Benchmark for K2MnV2O7 (P-421m)

Lattice constant c
- experiment: 5.537 Å (single crystal, single-crystal X-ray diffraction)
- calculated, PBE+U: 5.681 Å
- calculated, DFT-PBEsol: 5.516 Å

Lattice constant a
- experiment: 8.609 Å (single crystal, single-crystal X-ray diffraction)
- calculated, DFT-PBEsol: 8.536 Å
- calculated, PBE+U: 8.756 Å